Computed values

ZnPtRhTi [I-4m2, No. 119], Mn_{Rh} defect, 20% Mn substitution
functional: HSE06 hybrid DFT
D(E) averaged from about 0.4 eV below to about 0.4 eV above E_F: 0.291 states/eV per atom
spin polarization ratio near the Fermi energy: -0.10 %
M_tot per cell: 3.302 μB
max. atomic spin moment m_s: 4.196 μB

Pb2Sn2Se3Te [Pmm2]
functional: BEEF-vdW
average volume per atom: 31.7 Å^3/atom

γ-tungstic oxide, Lu_{W} defect (site 2 of 2), site fraction 1/8
functional: TPSS
remark: doubtful: the moment doesn't fit the electron count, so bands are partly filled on this k-mesh
M_tot per cell: 2.007 μB
max. atomic spin moment m_s: 0.401 μB

AlLa2Ge2 [P4/mbm, No. 127]
functional: r2SCAN meta-GGA
D(E) averaged from about 0.4 eV below to about 0.4 eV above E_F: 0.479 states/eV per atom

CuK4CsO2Se [P4/mmm, No. 123], F_{O} defect, site fraction 1/8
functional: DFT (PBEsol)
remark: doubtful: the moment doesn't fit the electron count, so bands are partly filled on this k-mesh
M_tot per cell: 0.750 μB
max. atomic spin moment m_s: 0.050 μB

CuRb4Si2O7 [P-1, No. 2], neutral Va_{O} defect (site 3 of 4), supercell of 28 atoms
functional: r2SCAN+D4
M_tot per cell: 2 μB
max. atomic spin moment m_s: 0.621 μB

inverse spinel NFO [Imma, No. 74]
functional: HSE06 hybrid DFT
computed largest energy gap near the Fermi level: 2.348 eV
computed energy gap between occupied and unoccupied states: 2.348 eV
max. atomic spin moment m_s: 4.212 μB
measured: NiFe2O4 (Fd-3m): ordered moment = 4.73 μB (for Fe, octahedral site, neutron diffraction)

Ga6N5Sb [Pm, No. 6]
functional: r2SCAN+SOC
D(E) averaged from about 0.4 eV below to about 0.4 eV above E_F: 0.102 states/eV per atom

(100)-oriented AlCsH2 surface [Cmcm, No. 63], 11.9-Å-thick slab
functional: vdW-DF
remark: doubtful: it includes the strain energy of another functional's geometry
specific surface energy: 0.43 J/m²

InGaN2 [Cc], neutral In-on-Ga antisite (site 1 of 2), 32-atom cell
functional: r2SCANh
computed largest energy gap near the Fermi level: 1.471 eV
computed energy gap between occupied and unoccupied states: 1.471 eV
measured: In0.5Ga0.5N (alloy, wurtzite, P63mc): band gap = 1.75 eV (film, 295 K, optical absorption)

WC-type ZrSe [P-6m2], (11-20) surface, 5.3 Å film
functional: r2SCAN meta-GGA
specific surface energy: 1.36 J/m²

Sn3TiS8 [R-3m, No. 166]
functional: TPSS
computed largest energy gap near the Fermi level: 0.690 eV
computed energy gap between occupied and unoccupied states: 0.690 eV